Simulation summary

According to GGA-PBEsol, tetragonal GaCaN (space group P4/nmm, tetragonal) has a unit cell dimension a of 3.532 Å and a c lattice constant of 7.464 Å. Measurements on GaCaN (P4/nmm) find a = 3.57, c = 7.558 Å (diffraction). At the GGA-PBEsol level, tetragonal Ta5As4 (space group I4/m, tetragonal) shows a unit cell dimension a of 9.787 Å, a c lattice constant of 3.390 Å, a calculated density of 12.32 g/cc, an average nearest-neighbor distance of 2.637 Å and an average bond length from As to its 6 closest atoms of 2.675 Å. Experimentally, Ta5As4 (I4/m) has a = 9.797, c = 3.43 Å (single crystal, diffraction). According to GGA-PBEsol, indium at the mercury position (next to 3 Sb) in hexagonal BiHg2K2Sb (space group P-6m2, hexagonal) (1/8 substitution) has a unit cell dimension a of 4.915 Å, an average distance from the dopant site to its 3 nearest neighbors of 2.839 Å and a volume change per atom of 0.433 %. At the PBE+D3(BJ) level, S substituting for P in P (space group Cmce) (1 in 24) shows a unit cell dimension a of 3.297 Å, a unit cell dimension b of 10.30 Å, a c lattice constant of 4.146 Å, an average distance from the dopant site to its 3 nearest neighbors of 2.347 Å and a volume change per atom of -0.435 %. According to rev-vdW-DF2, antimony at the tellurium position (next to 3 Mo) in hexagonal ordered W0.5Mo0.5Te2 (space group P-6m2, hexagonal) (1/16 substitution) has a unit cell dimension a of 3.546 Å, a c lattice constant of 13.79 Å, an average distance from the dopant site to its 3 nearest neighbors of 2.747 Å and a volume change per atom of -1.469 %. At the PBE+D3(BJ) level, trigonal ordered Sn0.5Ge0.5Se2 (space group P-3m1, trigonal) shows a unit cell dimension a of 3.727 Å and a c lattice constant of 11.81 Å. According to GGA-PBE, bromine at the sulfur position (next to 3 Ga and 1 Li) in rhombohedral GaLiS2 (space group R3m, rhombohedral) (Br doping level: 25%) has a unit cell dimension a of 4.016 Å, a c lattice constant of 20.15 Å, an average distance from the dopant site to its 4 nearest neighbors of 2.806 Å and a volume change per atom of 14.30 %. According to r2SCAN+D3(BJ), Br substituting for Te (site 3 of 8) in ZrMo3Te8 (space group Pm) (1 in 16) has a unit cell dimension a of 6.308 Å, a unit cell dimension b of 3.605 Å, a c lattice constant of 14.29 Å, an average distance from the dopant site to its 3 nearest neighbors of 2.810 Å and a volume change per atom of 3.162 %.